Simulation summary

Crystal  Space group  Case  Theory  Remark  Result  expt.
B2 RuHf  Pm-3m  -  PBEsol  -  bulk modulus 216 GPa  -
hcp La  P63/mmc  -0.75% biaxial strain in the (10-10) plane  PBE  doubtful  mean Fermi velocity 2.864 10⁵ m/s  -
ZrAlCSi  P4/mmm, no. 123  -  r2SCAN  -  formation energy 0.21 eV/atom  -
TiSiC2  P-4m2, no. 115  -  LDA  -  elastic constant C33 319.8 GPa; elastic constant C44 51.63 GPa; Poisson's ratio (Hill average) 0.360; longitudinal speed of sound in a polycrystal 8.801 km/s; transverse speed of sound in a polycrystal 4.116 km/s; elastic Debye temperature 614.5 K  -
rock-salt BaS  -  +0.8% (001) biaxial strain  PET-OMat-S+D3(BJ) (machine-learned potential)  -  volume 33.0 Å³/atom  unstrained BaS (Fm-3m): volume = 32.58 Å³/atom (diffraction)
K2Te  Fm-3m  at 4.5 GPa  PBEsol  -  volume 36.0 Å³/atom  K2Te (Fm-3m) at ambient pressure: volume = 45.15 Å³/atom (diffraction)
zinc-blende CdTe  F-43m, no. 216  -  PET-OMAD-S (machine-learned potential)  -  volume 34.3 Å³/atom  volume = 34.01 Å³/atom (diffraction)
VSb2  I4/mcm, no. 140  -  LDA  -  volume 19.2 Å³/atom  volume = 20.18 Å³/atom (293 K, diffraction)
LuH2  Fm-3m  on the lattice of LaH2  PET-OMat-S (machine-learned potential)  -  longitudinal speed of sound in a polycrystal 2.978 km/s; transverse speed of sound in a polycrystal 2.125 km/s; elastic Debye temperature 277.4 K  -
B3 ZnO  -  -  PBEsol  -  lattice constant a 4.559 Å; density 5.706 g/cm³; mean distance to the nearest neighbour 1.974 Å; shortest distance from O to its first shell of neighbours 1.974 Å; longest distance from O to its first shell of neighbours 1.974 Å  a = 4.47 Å (zinc-blende); ZnO (zincite, P63mc): density = 5.67 g/cm³
Al2RhTi  P-6m2, no. 187  -  r2SCAN  -  elastic Debye temperature 498.7 K  -
RuNbWTa  F-43m, no. 216  -  PBEsol  -  phonon-limited resistivity at 300 K 22.9 μΩ cm  -